Q: What does r²SCAN+rVV10 give for ordered BaSe0.5S0.5 (R-3m)?
A: The V/N is 34 Å^3/atom.

Task: estimate the r²SCAN result for Lu3S4 (I4/mmm).
Answer: V/N 22 Å^3/atom

Task: estimate the r²SCAN result for NaScP2S6 (P-31c).
Answer: V/N 23 Å^3/atom

Task: estimate the r²SCAN result for Cs2SrTa2O7 (I4/mmm).
Answer: V/N 16 Å^3/atom

Q: What does r²SCAN give for Cd31RuO16Te16 (C2)?
A: The V/N is 24 Å^3/atom.

Q: What does r²SCAN+U give for CaCuF4 (I4/mcm)?
A: The V/N is 12 Å^3/atom.
In experiments on it, the volume is 12.43 Å³/atom (diffraction).

Q: What does r²SCAN+rVV10 give for In2HfBr6 (R-3)?
A: The V/N is 32 Å^3/atom.

Q: What does r²SCAN give for LaBi3S6 (P21/m)?
A: The V/N is 27 Å^3/atom.